Calculated properties

According to r2SCAN, rhombohedral Ga1 In2 N5 Sc2 (R-3m) has a volume of 11 Å³/atom.

According to PBEsol, monoclinic C5 Ge6 Si5 (Cm) (at 6 GPa) has a volume of 14 Å³/atom.

According to PBEsol, trigonal La1 O6 Sb1 Ti1 (P312) has a volume of 14 Å³/atom.

According to PBEsol, orthorhombic Hf5 In3 (Cmmm) has a volume of 21 Å³/atom.

According to PBEsol, monoclinic As6 Ga4 In3 P1 (Cm) has a volume of 25 Å³/atom.

According to optB88-vdW, GaAlNBi (Pmn21) has a volume of 21 Å³/atom.

At the MACE-MPA-0 (machine-learned potential) level, orthorhombic Cl5 O2 U2 (Cmmm) shows a volume of 27 Å³/atom.

According to r2SCAN, monoclinic O7 Pb1 Ti3 (P21/m) (-2% uniaxial strain along [100]) has a volume of 12 Å³/atom.

At the r2SCAN+rVV10 level, trigonal Ni1 O4 Pt1 (P-3m1) shows a volume of 11 Å³/atom.

According to PBEsol, monoclinic O6 V2 Zn1 (C2) (remark: doubtful: the cell's symmetry or starting geometry may have kept it from a lower structure) has a volume of 13 Å³/atom. In the lab, it shows a volume of 11.07 Å³/atom (diffraction).

According to PBEsol, Zn7S3Se4 (Imm2) has a volume of 21 Å³/atom.

According to vdW-DF, monoclinic Ba1 P6 Pt1 (C2/m) has a volume of 24 Å³/atom.

At the PBEsol level, trigonal La1 Lu1 Sc2 Se6 (P3m1) (-1.5% uniaxial strain along [1-100]) shows a volume of 25 Å³/atom.

According to PET-OMat-S (machine-learned potential), tetragonal Be1 Ca1 Se2 (I-42d) has a volume of 23 Å³/atom.

At the MACE-MPA-0 (machine-learned potential) level, monoclinic Al3 Au7 (C2/m) shows a volume of 17 Å³/atom.

According to r2SCAN+D3(BJ), monoclinic Mo1 S1 Se3 W1 (Pm) (-0.8% uniaxial strain along [010]) has a volume of 20 Å³/atom.

According to MACE-MPA-0 (machine-learned potential), monoclinic Nb2 Si3 V2 (C2/m) has a volume of 14 Å³/atom.

According to MS1, rhombohedral Au1 O2 Sb1 (R-3m) (-1% biaxial strain in the (0001) plane) has a volume of 17 Å³/atom.

According to SevenNet-0 (machine-learned potential), hexagonal Au1 Bi1 Ca1 (P63/mmc) has a volume of 28 Å³/atom. Measurements on Au1 Bi1 Ca1 (F-43m) find a volume of 26.80 Å³/atom (diffraction).

According to PBEsol, tetragonal Cu1 Ga4 Ni5 (P4/mmm) (-2.4% biaxial strain in the (001) plane) has a volume of 12 Å³/atom.

At the r2SCAN level, Al8As3Sb5 (R3m) shows a volume of 27 Å³/atom.

At the PBEsol level, trigonal Co2 Cu3 In5 (P3m1) (at 4 GPa) shows a volume of 16 Å³/atom.

At the PBEsol level, rhombohedral Ag1 Co1 Sn6 (R-3) shows a volume of 24 Å³/atom.

According to Stillinger-Weber (force field), rhombohedral Cd3 S2 Te2 Zn1 (R3m) (+0.5% biaxial strain in the (0001) plane) has a volume of 28 Å³/atom.

At the PBEsol level, SbGa3Se4Te2 (Cm) (+1.6% uniaxial strain along [100]) shows a volume of 28 Å³/atom.

According to r2SCAN, monoclinic Mg1 Pb2 S4 Sn1 (C2/m) has a volume of 24 Å³/atom.

According to PBEsol, wurtzite ZnS (P63mc) has a volume of 19 Å³/atom. Measurements on ZnS (P63mc) find a volume of 19.81 Å³/atom (diffraction).

According to HSE06, monoclinic O10 S1 Se1 Sn2 (C2) (at 6 GPa) has a volume of 13 Å³/atom.

According to OFR2, trigonal Sn2 Sr1 Te3 (P-3m1) has a volume of 33 Å³/atom.

At the LDA level, cubic Ir1 Ta1 (Pm-3m) shows a volume of 16 Å³/atom. As measured, Ir1 Ta1 (Pmma) has a volume of 15.47 Å³/atom (diffraction).

According to PBEsol, trigonal Cd1 Se4 Te2 Zn5 (P31m) (+0.8% biaxial strain in the (0001) plane) has a volume of 25 Å³/atom.

At the r2SCAN level, SnWO5 (C2) (+2% uniaxial strain along [010]) shows a volume of 12 Å³/atom.